Compound & Space group & Case & Functional & Volume [Å³ per atom] & experiment \\
\hline
lithium aluminate (LiAlO2) & I-42d, no. 122 & - & OFR2 & 10.0 & LiAlO2 (P41212): volume = 10.52 Å³/atom (diffraction) \\
Ga2In3P3As2 & Imm2, no. 44 & under biaxial strain of +2% in the (001) plane & LDA & 24.4 & - \\
Ca3SrS4 & P4/mmm, no. 123 & - & GGA-PBEsol & 23.6 & - \\
W3N2 & R-3c, no. 167 & - & GGA-PBEsol & 11.3 & - \\